Ca8Cu3Ni (Pm) by BEEF-vdW (remark: doubtful: it includes the strain energy of another functional's geometry) -> heat of formation -0.12 eV atom⁻¹
bct Sn (001) (I4/mmm, #139), film thickness 21.9 Å by r2SCAN -> vacuum work function 4.23 eV; vs experiment: Sn (I41/amd): work function 4.42 eV
Al2SbBi, (110) surface slab, thickness ~9 Å, P replacing the outermost Bi atoms by r2SCAN -> theoretical VBM–CBM gap 0.99 eV
ordered Sr0.5Ca0.5B2C2 (I422, #97) by PET-OMat-S (machine-learned potential) -> transverse sound velocity vt of the polycrystalline aggregate 5.160 km s⁻¹, Debye temperature (elastic) 755.3 K
intermetallic Zr2ZnAl (100) (I4/mmm, #139), film thickness 8.6 Å by HSE06 (remark: doubtful: it includes the strain energy of another functional's geometry) -> surface energy per unit area 1.69 J/m2
ordered AgGaS1.5Te0.5 (C2, #5), Br dopant on a S site (site 1 of 2), substituted fraction x = 1/12 by r2SCAN -> lattice parameter along the a axis 12.57 Å, b-axis lattice constant 5.752 Å, unit cell dimension c 6.064 Å, ⟨d⟩ from the doped site to its 4 NNs 2.791 Å, ΔV_atom/V_atom 2.570 %
Sn6Te4Se (C2) by PBEsol -> mean atomic volume 29.3 Å³/atom
CuZn2Al (I4/mmm), (100) surface, 7.5 Å film by v2-sregTM (remark: doubtful) -> density of states within about 0.2 eV of the Fermi energy 0.452 states/eV per atom
manganese germanide Mn3Ge (P63/mmc, #194) by HSE06 -> net magnetic moment μ 2.45 μ_B/atom; vs experiment: Mn3Ge (D0_22, I4/mmm): saturation moment per atom 0.23 μB (298 K, composition Mn3.4Ge)
intermetallic InAl2 (11-20) (P-3m1, #164), film thickness 7.5 Å by r2SCAN -> surface energy per unit area 0.47 J/m2
intermetallic TaRh2Al (110) (P4/mmm, #123), film thickness 8.1 Å by PET-OMAD-S (machine-learned potential) -> surface energy per unit area 2.42 J/m2
platinum antimonide Pt3Sb2 (Ibam, #72), (110) slab, film thickness 22.3 Å by PBEsol -> vacuum work function 4.59 eV
intermetallic Y3AuZn2Al3 (P-62m, #189) by PBEsol -> mean atomic volume 19.8 Å³/atom
intermetallic Sr2Ir, (110) surface slab, thickness ~8 Å, Pt replacing the outermost Ir atoms by r2SCAN -> vacuum work function 2.72 eV
hP12-WB2 (P63/mmc, #194), Pd dopant on a W site, doped with 25% palladium by BEEF-vdW -> density of states within about 0.4 eV of the Fermi energy 0.243 states/eV per atom
intermetallic BaCu2Ga5 (010) (Immm, #71), film thickness 14.2 Å by HSE12s (remark: doubtful: it includes the strain energy of another functional's geometry) -> surface energy per unit area 0.91 J/m2
intermetallic Pt3AgCu8, (001) surface slab, roughly 13 Å in thickness, a {111} face of the cubic parent, outermost copper substituted with cobalt by PBEsol (remark: doubtful: the cells may differ in a second way, such as a distortion that only some of them made, so their differences needn't come from the stated change) -> vacuum work function 5.17 eV
CsAuSe2S (C2/c), (001) surface, 14.1 Å film by sX-LDA -> EA 3.28 eV
intermetallic Y2InSn2 (P4/mbm, #127), neutral vacant In site, 30 atoms per supercell, pure elements as reference by PET-OMat-S (machine-learned potential) -> defect formation enthalpy ΔHf 0.26 eV
CrIr5 (Cmmm) by mBEEF -> net magnetic moment μ 0.20 μ_B/atom
intermetallic MgLa4Cu (P4/mmm, #123) by EV93 -> theoretical VBM–CBM gap 0.00 eV
škáchaite (CaCoC2O6), S dopant on an O site, substituted fraction x = 1/24 by r2SCAN -> total spin magnetic moment of the cell 12 μ_B, maximum spin magnetic moment on a single atom 2.672 μ_B
TaNi6Cu5 (P2/m), neutral Cu-on-Ni antisite (next to 7 Cu, 4 Ni and 1 Ta), 24-atom cell, from the pure elements by HSE06 (remark: doubtful: it includes the strain energy of another functional's geometry) -> defect formation enthalpy ΔHf 0.05 eV
nickel lead fluoride NiPbF6 (R-3, #148) by BEEF-vdW -> maximum spin magnetic moment on a single atom 1.676 μ_B